{"formula": "CdAl2SeTe3", "sg": "P1", "case": "ε_[010] = +1.5%, uniaxial", "xc": "PBEsol", "static ε_r": 11}
{"formula": "CsAlS2", "sg": "C2/c", "case": "ε_[010] = +0.8%, uniaxial", "xc": "sX-LDA", "calculated lowest direct bandgap [eV]": 3.834}
{"formula": "Ba2Rh2Zn", "sg": "Immm", "xc": "r2SCAN", "cell volume per atom [Å^3/atom]": 25}
{"formula": "Zr3InC", "sg": "Pm-3m", "xc": "PBEsol", "formation energy per atom [eV atom⁻¹]": -0.6}
{"formula": "Ti2NbCu", "sg": "Fm-3m", "xc": "PBEsol", "cell volume per atom [Å^3/atom]": 15}
{"formula": "Pb2CdSnTe4", "sg": "R-3m", "xc": "SCAN", "calculated band-gap energy [eV]": 0.2}
{"formula": "Ag2MgSiO4", "sg": "C2/m", "xc": "PBEsol", "static ε_r": 12}
{"formula": "SnTiS2Se2", "sg": "P3m1", "case": "at 2 GPa", "xc": "r2SCAN+rVV10", "wavenumber of the lowest-lying optical phonon at the Brillouin zone centre (negative if imaginary) [cm^-1]": 20.95}
{"formula": "YInBr6", "sg": "C2", "xc": "r2SCAN+D3(BJ)", "formation energy per atom [eV atom⁻¹]": -1.8}
{"formula": "Ba2Ir2RhAuB4", "sg": "C222", "xc": "HSE06", "average DOS within approximately ±0.2 eV of the Fermi level [states/eV per atom]": 0.270}
{"formula": "VSSe", "sg": "P3m1", "case": "using the HfSSe cell parameters", "xc": "PBEsol+DMFT", "highest long-lived on-site d-electron moment in the paramagnetic (PM) phase [μ_B]": 0.806, "largest equal-time local magnetic moment of any d shell [μ_B]": 1.939, "mass enhancement m*/m": 1.816}
{"formula": "Mo3VSi4", "sg": "Pmmm", "xc": "PBEsol", "cell volume per atom [Å^3/atom]": 14}
{"formula": "ScNbRu4", "sg": "F-43m", "xc": "vdW-DF-cx", "average DOS within approximately ±0.2 eV of the Fermi level [states/eV per atom]": 1.105}
{"formula": "nickel diselenide (NiSe2)", "sg": "P-3m1", "xc": "r2SCAN+rVV10", "cell volume per atom [Å^3/atom]": 18, "expt.": "NiSe2 (Pa-3): volume 17.65 Å³/atom (diffraction)"}
{"formula": "GaIn3As4", "sg": "P-3m1", "case": "+3% shear strain between [1-100] and [0001]", "xc": "r2SCAN", "remark": "doubtful", "average DOS within approximately ±0.2 eV of the Fermi level [states/eV per atom]": 0.364}
{"formula": "Ta2FeCoPd4", "sg": "Cmmm", "xc": "PBEsol", "cell volume per atom [Å^3/atom]": 14}
{"formula": "Ca2Cu2BiAs", "sg": "P-6m2", "xc": "HISS", "remark": "doubtful", "calculated lowest direct bandgap [eV]": 0.435}
{"formula": "CsKTe", "sg": "P42/mmc", "xc": "PBEsol+D3(BJ)", "conduction-band effective mass [m_e]": 0.31}
{"formula": "Zr3S2Se4", "sg": "P-3m1", "xc": "rVV10", "formation energy per atom [eV atom⁻¹]": -1.4}
{"formula": "PbCd2ZnSe4", "sg": "Pm", "case": "(001) in-plane biaxial strain of +2.4%", "xc": "PBEsol", "remark": "without LO-TO splitting", "highest optical phonon frequency at Γ [cm^-1]": 214}
{"formula": "RaSrMgMoO6", "sg": "F-43m", "xc": "r2SCAN", "calculated density [g cm⁻³]": 6.688, "⟨d_NN⟩ [Å]": 2.131, "unit cell dimension a [Å]": 8.073, "average Ra-site bond length (12 nearest neighbors) [Å]": 2.856}
{"formula": "Ag2CdSiSe4", "sg": "I-42m", "case": "ε = +1% along [001], all other strain components zero", "xc": "rMS-RPBEl", "energy relative to the unstrained structure [meV per atom]": 0.364, "uniaxial stress (tension positive) [GPa]": 0.588}
{"formula": "Mg3CdO4", "sg": "P-6m2", "xc": "PBEsol", "static ε_r": 11}
{"formula": "SiSSe", "sg": "Cmmm", "xc": "HSE06+D3(BJ)", "calculated lowest direct bandgap [eV]": 3.134}
{"formula": "Hf2GeSb3", "sg": "P-4m2", "xc": "LDA", "formation energy per atom [eV atom⁻¹]": -0.5}
{"formula": "calcium pyroniobate (Ca2Nb2O7)", "sg": "Cmc2_1", "xc": "r2SCAN+rVV10", "m_h* (harmonic average over directions) [m_e]": 1.919}
{"formula": "molybdenum triboride (MoB3)", "sg": "R-3m", "xc": "PBEsol", "electrical resistivity at 300 K [μΩ cm]": 19}
{"formula": "TiRhAl4", "sg": "Cmmm", "xc": "PBEsol", "average DOS within approximately ±0.2 eV of the Fermi level [states/eV per atom]": 0.712}
{"formula": "InAu2ZnGa", "sg": "P3m1", "xc": "PBEsol", "calculated density [g cm⁻³]": 10.91, "⟨d_NN⟩ [Å]": 2.637, "unit cell dimension a [Å]": 4.303, "lattice constant c [Å]": 6.111, "average In-site bond length (6 nearest neighbors) [Å]": 2.839}
{"formula": "Ti2AgH2", "sg": "I4/mmm", "xc": "r2SCAN+rVV10", "cell volume per atom [Å^3/atom]": 11}
{"formula": "Mo3AlGa2Sb3", "sg": "Fmm2", "xc": "PBEsol", "bulk modulus K [GPa]": 155}
{"formula": "lithium zinc arsenide (LiZnAs)", "sg": "P6_3mc", "xc": "PBEsol", "Debye temperature from elastic constants [K]": 357.1}